Calculated properties

MACE-MPA-0 (machine-learned potential) gives TiNi₄Au in F4̄3m (2.5 GPa) a mean atomic volume of 12.6 A^3/atom. PET-OMat-S+D3(BJ) (machine-learned potential) gives TaMnCoAl in F4̄3m (under biaxial strain of +2.4% in the (110) plane) a mean atomic volume of 13.1 A^3/atom. EAM (force field) gives Ag₂CuAl₅ in Cmmm (under biaxial strain of -0.75% in the (010) plane) a mean atomic volume of 16.1 A^3/atom. Experimentally, unstrained Cu3N (Pm-3m) has a volume of 13.87 Å³/atom (diffraction). PET-OMAD-S+D3(BJ) (machine-learned potential) predicts that Cu₃N (copper nitride) in Pm3̄m (under biaxial strain of +0.8% in the (110) plane) has a mean atomic volume of 13.1 A^3/atom. DFT (r2SCAN) predicts that NiCu4Al5 in P3m1 has a mean atomic volume of 13.2 A^3/atom. HSE12s gives SrCaMg₄Cu₄ in P1̄ a mean atomic volume of 23.0 A^3/atom. DFT (PBEsol) predicts that Mg2Ge in P4/nmm has a mean atomic volume of 20.2 A^3/atom. r²SCAN+SOC gives InAl₂N₂Sb in Cm a mean atomic volume of 18.2 A^3/atom. In experiments on LuSe (Fm-3m), the volume is 21.67 Å³/atom (diffraction). DFT (r2SCAN) predicts that LuSe in P63/mmc has a mean atomic volume of 22.2 A^3/atom. Experimentally, unstrained C26H12Br4GaS14 (P21/m) has a volume of 16.26 Å³/atom (298 K, diffraction). HSE06+D3(BJ) predicts that C₂₆H₁₂Br₄GaS₁₄ in P2₁/m (under biaxial strain of -0.8% in the (001) plane) has a mean atomic volume of 15.4 A^3/atom. DFT (r2SCAN) predicts that RbLiH₂Br₂Cl₂ in P1 has a mean atomic volume of 25.5 A^3/atom. r²SCAN+rVV10 gives Hf4CO in I41md a mean atomic volume of 15.6 A^3/atom. DFT (PBEsol) predicts that Ni₂CuIn₅ in Imm2 (8 GPa) has a mean atomic volume of 17.5 A^3/atom. BEEF-vdW gives Mg₂NiO₄ in Imma a mean atomic volume of 10.5 A^3/atom. PET-MAD-S 1.6 (machine-learned potential) gives Au₂AgSn₄ in R3̄m (6 GPa) a mean atomic volume of 22.4 A^3/atom. hybrid DFT (HSE06) gives Ba₃GeSe₄ in P4/mmm a mean atomic volume of 33.4 A^3/atom. Experiment gives PuPd (Pnma) a volume of 22.66 Å³/atom (diffraction). DFT (PBEsol) gives PuPd in Pnma a mean atomic volume of 21.7 A^3/atom. PET-MAD-S 1.6 (machine-learned potential) predicts that Cd₉Li in Pmmm has a mean atomic volume of 20.8 A^3/atom. SOGGA predicts that Hf2Ti2C3 in C2/m has a mean atomic volume of 12.7 A^3/atom. DFT (r2SCAN) predicts that In5GaAs2Sb4 in Cm (+0.5% biaxial strain in the (010) plane) has a mean atomic volume of 32.0 A^3/atom. MACE-MPA-0 (machine-learned potential) predicts that Na₂LiRhH₆ in P3̄m1 has a mean atomic volume of 12.0 A^3/atom. As measured, CoCl2 (R-3m) has a volume of 21.09 Å³/atom (diffraction). r²SCAN+rVV10 predicts that CoCl2 in Fm-3m (remark: not the ground state) has a mean atomic volume of 18.7 A^3/atom. MACE-MPA-0 (machine-learned potential) gives Na₂ScTiO₄ in P2/m (under biaxial strain of +1.6% in the (001) plane) a mean atomic volume of 11.7 A^3/atom. DFT (PBEsol) gives Ti₄AgAl₅ in P4/mmm a mean atomic volume of 15.8 A^3/atom. DFT (r2SCAN) gives KCN (potassium cyanide) in Cc (2 GPa) a mean atomic volume of 20.3 A^3/atom. rVV10 gives C₁₈H₄I₄N₄S₄ in P1̄ (2 GPa) a mean atomic volume of 14.2 A^3/atom. PET-OMAD-S (machine-learned potential) gives PbCd2Te3 in P3m1 a mean atomic volume of 37.8 A^3/atom. r²SCAN+SOC gives RhNi₂Cu₂Al₅ in P4mm (under biaxial strain of +0.5% in the (001) plane) a mean atomic volume of 12.6 A^3/atom. r²SCAN+D3(BJ) gives Se₂F in C2/m a mean atomic volume of 19.7 A^3/atom. hybrid DFT (HSE06) gives CoNi4Al5 in P3m1 (at 2 GPa) a mean atomic volume of 12.7 A^3/atom. DFT (r2SCAN) predicts that Ca₃ScAu₄ in P4/mmm (under biaxial strain of -3% in the (001) plane) has a mean atomic volume of 21.8 A^3/atom. PET-OMat-S (machine-learned potential) predicts that V₃FeAl₂C₂ in P3m1 (under biaxial strain of -1% in the (0001) plane) has a mean atomic volume of 11.5 A^3/atom.